Within PBEsol, FeNi2O4 in Fd-3m (remark: doubtful) is found to have a length of lattice vector a of 7.989 Å, a crystallographic density Dx of 6.182 g/cc, an avg. NN distance rNN of 1.835 Å, a shortest Ni–neighbor distance in the first coordination shell of 1.967 Å and a largest Ni–ligand distance in the first coordination shell of 1.967 Å.
In experiments on unstrained YCo5 (P6/mmm), a = 4.94, c = 3.98 Å and the density is 7.6 g/cm³ (X-ray density). Within PBE, CaCu5-type YCo5 ((10-10) biaxial strain, ε = -1%) is found to have a c-axis length of 3.905 Å, a crystallographic density Dx of 7.795 g/cc, an avg. NN distance rNN of 2.480 Å, a shortest Y–neighbor distance in the first coordination shell of 2.833 Å, a largest Y–ligand distance in the first coordination shell of 3.149 Å and a lattice strain perpendicular to the (10-10) planes of 1.128 %.
Within LDA, rutile HfO2 ((001) biaxial strain, ε = +0.8%) is found to have an orientationally averaged effective hole mass (harmonic average) of 1.952 mₑ, a strain-induced change in total energy of 1.646 meV per atom and an average of the two in-plane principal stresses (tension taken as positive) of 3.125 GPa.
Within HSE06, HfZrTi2O8 in Cmm2, orthorhombic (+0.5% [100] uniaxial strain) is found to have a calculated direct band gap of 4.016 eV.
MgGeN2 in P3m1, trigonal was studied in TPSS (remark: doubtful: the gap is so narrow that the bands may be inverted), where its CBM effective mass equals 0.10 mₑ.
TiVMnCo in P4mm, tetragonal was studied in PBE, where its net magnetic moment μ equals 0.21 μB per atom.
Within PBE+D3, AgLi2CuS2 in P-6m2 (at 8 GPa) is found to have a calculated Eg of 0.18 eV.
inverse spinel Cd2SnO4 in Imma was studied in MACE-MPA-0 (machine-learned potential), where its Hill shear modulus equals 39.41 GPa, its VRH Young's modulus equals 106.3 GPa, its energy per atom referenced to the Pbam structure equals 0.960 meV per atom, its Hill-averaged Poisson ratio equals 0.349, its isotropic aggregate VP equals 5.055 km s⁻¹ and its transverse elastic wave velocity in the polycrystal equals 2.436 km s⁻¹.
LiInPI in R3m, rhombohedral (P = 1 GPa) was studied in PBE+D3(BJ), where its CBM effective mass equals 0.38 mₑ.
NaLi2F3 in P21/m was studied in PW91 (remark: doubtful), where its orientationally averaged effective hole mass (harmonic average) equals 3.253 mₑ.
Mg2TiSiO6 in R3, rhombohedral (+2% [0001] uniaxial strain) was studied in MACE-MPA-0 (machine-learned potential), where its min. optical phonon freq. at Γ (imag. as negative) equals 207.9 cm^-1.
Al3Mn in Pm-3m, cubic was studied in r2SCAN (remark: doubtful), where its B0 equals 82 GPa.
ordered W0.5Mo0.5C in Pmm2, orthorhombic (strained +3.38% in shear between [100] and [010]) was studied in r2SCAN, where its electronic density of states near the Fermi level (within about 0.2 eV) equals 0.175 states/eV per atom, its average electron speed at the Fermi level equals 5.061 10⁵ m/s, its strain-induced change in total energy equals 10.76 meV per atom and its shear stress equals 9.758 GPa.
Within PBE, BaSrRu2O6 in Amm2, orthorhombic ((100) biaxial strain, ε = -0.75%) is found to have an electronic density of states near the Fermi level (within about 0.2 eV) of 0.618 states/eV per atom, a degree of spin polarisation around EF of -8.61 %, a maximum site-projected spin moment of 0.276 μB, a strain-induced change in total energy of 1.446 meV per atom and an average of the two in-plane principal stresses (tension taken as positive) of -2.160 GPa.
Within MS2, HfWTi2O8 in Cmm2, orthorhombic is found to have a net magnetic moment μ of 0.17 μB per atom.
Within LDA, GeSiCSn in Cm, monoclinic (P = 5 GPa) is found to have an electronic density of states near the Fermi level (within about 0.2 eV) of 0.318 states/eV per atom.